| Compound | Space group | Case | Method | V/N [A^3/atom] | measured |
|---|---|---|---|---|---|
| MgZnO2 | P-4m2 | at 15 GPa | PBEsol | 10 | - |
| HfZrAg | I4mm | - | optPBE-vdW | 21 | - |
| Ti-Ag-Al compound TiAgAl5 | P4/mmm | - | HSE06 | 17 | - |
| barium gold gallium germanide BaAu2GaGe | F222 | - | PBEsol | 22 | - |
| Rh-Ru compound RhRu3 | P6_3/mmc | - | HSE06 | 13 | - |
| lead mercury sulfide PbHgS2 | Amm2 | - | r2SCAN+rVV10+SOC | 24 | - |
| LiI | P63/mmc | - | CHGNet 0.3.0 (machine-learned potential) | 32 | LiI (Fm-3m): volume 27.00 Å³/atom (diffraction) |
| cesium beryllium phosphide CsBe4P3 | P4/mmm | - | r2SCAN | 17 | - |